First-principles data

HSE06+D3(BJ) predicts that 4Hb-TaS2 (P63/mmc) (biaxially strained by -1% in the (0001) plane) (remark: without LO-TO splitting) has a top zone-centre optical mode of 425 1/cm. As measured, unstrained TaS2 (2H, P63/mmc) has a highest zone-centre phonon of 404 cm⁻¹ (single crystal, 300 K, Raman spectroscopy).
PET-MAD-S 1.6+D3(BJ) (machine-learned potential) predicts that GeHfO3 (R3m) (remark: without LO-TO splitting) has a top zone-centre optical mode of 667 1/cm.
DFT (PBEsol) predicts that Ru2SrGeP (I4mm) (remark: without LO-TO splitting) has a top zone-centre optical mode of 373 1/cm.
rVV10 predicts that Sn2HfSe6 (C2/m) (remark: without LO-TO splitting) has a top zone-centre optical mode of 216 1/cm.
DFT (PBEsol) predicts that Ga2S3 (Fddd) (remark: without LO-TO splitting) has a top zone-centre optical mode of 344 1/cm. In the lab, Ga2S3 (Cc) shows a highest zone-centre phonon of 411 cm⁻¹ (powder, infrared spectroscopy).
PET-OMat-S (machine-learned potential) predicts that TiAuIn2 (P4/mmm) (-1.2% uniaxial strain along [001]) (remark: without LO-TO splitting) has a top zone-centre optical mode of 214 1/cm.
DFT (PBEsol) gives TaTiCN (R-3m) (remark: without LO-TO splitting) a top zone-centre optical mode of 713 1/cm.
DFT (r2SCAN) gives Pb3SiGe4 (Amm2) (remark: without LO-TO splitting) a top zone-centre optical mode of 308 1/cm.
DFT (PBEsol) predicts that Be2Hf (P6/mmm) (remark: without LO-TO splitting) has a top zone-centre optical mode of 627 1/cm.
SevenNet-l3i5 (machine-learned potential) gives Ga2Mo3HfC2 (P3m1) (remark: without LO-TO splitting) a top zone-centre optical mode of 576 1/cm.
hybrid DFT (HSE06) gives MoPt2-type VPt2 (Immm) (-0.75% biaxial strain in the (010) plane) (remark: without LO-TO splitting) a top zone-centre optical mode of 242 1/cm.
DFT (PBEsol) predicts that AgScSe2 (P-3m1) (P = 1 GPa) (remark: without LO-TO splitting) has a top zone-centre optical mode of 264 1/cm.